Simulation summary

* Hf5Hg (#123): DFT (r2SCAN) (remark: without LO-TO splitting) top zone-centre optical mode 142 cm-1
* Na2MoO2S2 (#15): SevenNet-l3i5 (machine-learned potential) (remark: doubtful: it relaxed to a cell whose proportions differ from the given one's by over 8%; without LO-TO splitting) top zone-centre optical mode 898 cm-1
* MgCoGe (#129), +1.5% biaxial strain in the (001) plane: hybrid DFT (HSE06) (remark: without LO-TO splitting) top zone-centre optical mode 294 cm-1
* TlCdInCl6 (#149): DFT (PBEsol) (remark: without LO-TO splitting) top zone-centre optical mode 260 cm-1
* Mg2RhAu4 (#139): hybrid DFT (HSE06) (remark: without LO-TO splitting) top zone-centre optical mode 253 cm-1
* CaAu3SnGe (#187): PET-OMat-S (machine-learned potential) (remark: without LO-TO splitting) top zone-centre optical mode 157 cm-1
* Hf2CoSn3 (#65): hybrid DFT (HSE06) (remark: without LO-TO splitting) top zone-centre optical mode 224 cm-1
* indium(III) oxide (#60), -1.5% biaxial strain in the (010) plane: PET-OMat-S (machine-learned potential) (remark: without LO-TO splitting) top zone-centre optical mode 595 cm-1; vs measured: unstrained In2O3 (cubic bixbyite, Ia-3): highest zone-centre phonon 636.2 cm⁻¹ (single crystal, 10 K, Raman spectroscopy)
* NaCu2 (#227): DFT (PBEsol) (remark: without LO-TO splitting) top zone-centre optical mode 251 cm-1
* nickel(II) sulfide (#166): rVV10 (remark: without LO-TO splitting) top zone-centre optical mode 313 cm-1; vs measured: NiS (R3m): highest zone-centre phonon 370 cm⁻¹ (Raman)
* Al6MoWCo4 (#139): DFT (r2SCAN) (remark: without LO-TO splitting) top zone-centre optical mode 407 cm-1
* Rb2ZnO2 (#72): DFT (PBEsol) (remark: without LO-TO splitting) top zone-centre optical mode 464 cm-1
* Zn5Cu4 (#139): MACE-MPA-0 (machine-learned potential) (remark: without LO-TO splitting) top zone-centre optical mode 182 cm-1
* TiPtAg (P4/nmm): DFT (PBEsol) (remark: without LO-TO splitting) top zone-centre optical mode 266 cm-1
* YRh3B2 (P6/mmm): DFT (r2SCAN) (remark: without LO-TO splitting) top zone-centre optical mode 587 cm-1
* Ca2Pd3 (Immm): PET-OMat-S (machine-learned potential) (remark: without LO-TO splitting) top zone-centre optical mode 215 cm-1